According to r²SCAN, PbPd5Si in P4/mmm has a volume of 16.2 Å³/atom.
At the r2SCAN+rVV10 level, Ba3NaN in P63/mmc shows a volume of 42.7 Å³/atom.
At the r2SCAN+rVV10 level, Sn2BaGe4 in Cmcm shows a volume of 25.3 Å³/atom.
According to r2SCAN+rVV10, BaCs4As2 in P42/mcm has a volume of 42.4 Å³/atom.
At the r²SCAN level, CsZnInTe3 in Pmn21 shows a volume of 38.3 Å³/atom.
According to r2SCAN+rVV10, CaLi2C6P in P3m1 has a volume of 12.1 Å³/atom.
According to r²SCAN, AlS4 in I41/amd has a volume of 25.1 Å³/atom.
According to r2SCAN+rVV10, TiHf2N2Cl2 in R3m has a volume of 14.6 Å³/atom.
According to HSE, Ti4Pb3BaO12 in I4mm has a volume of 13.7 Å³/atom.
According to r²SCAN, Ag2MoO4 in Fd-3m has a volume of 14.3 Å³/atom. Experiment gives it a volume of 14.45 Å³/atom (298 K, diffraction).
At the r2SCAN+rVV10 level, SnNb2Sb3 in Fmm2 shows a volume of 21.9 Å³/atom.
According to r²SCAN, NaSbBr2F2 in P-1 has a volume of 22.7 Å³/atom.
According to GGA-PBEsol, GaTlK2Te4 in I-42m has a volume of 32.5 Å³/atom.
According to r²SCAN, ZnBe2Ni3 in P4/mmm has a volume of 9.6 Å³/atom.
At the GGA-PBE level, Zr3Al2C4 in R-3m shows a volume of 12.5 Å³/atom.
According to r2SCAN+rVV10, AcNaSb2Te in P4/nmm has a volume of 30.3 Å³/atom.